First-principles data

InSnSb [No. 186], ε_[0001] = +2.4%, uniaxial by GGA-PBEsol => mean atomic volume 29.1 A^3/atom
Ni9InSb2 [No. 164] by GGA-PBEsol => mean atomic volume 12.4 A^3/atom
PbGe4O9 [No. 5] by r²SCAN => mean atomic volume 12.7 A^3/atom [measured: volume = 12.59 Å³/atom (diffraction)]
ScGaAlN3 [No. 44], ε_[010] = -1.5%, uniaxial by GGA-PBEsol => mean atomic volume 9.7 A^3/atom
LiSn2I5 [No. 5], ε_[100] = +2%, uniaxial by AM05 => mean atomic volume 40.5 A^3/atom
La3YO [No. 221] by SCAN+rVV10 => mean atomic volume 27.5 A^3/atom
BeZn4Se2Te3 [No. 8] by SevenNet-l3i5 (machine-learned potential) => mean atomic volume 25.8 A^3/atom
IrPdIn [No. 12] by GGA-PBEsol => mean atomic volume 15.9 A^3/atom
ordered Ta0.5Nb0.5Co3Al2 [No. 139], -2.25% (001) biaxial strain by HSEsol => mean atomic volume 11.4 A^3/atom
Ti5NbN6 [No. 164] by HSE => mean atomic volume 9.5 A^3/atom
CsKS [No. 166] by r²SCAN => mean atomic volume 39.7 A^3/atom
CuAl2AsS2 [No. 119] by N12 => mean atomic volume 19.3 A^3/atom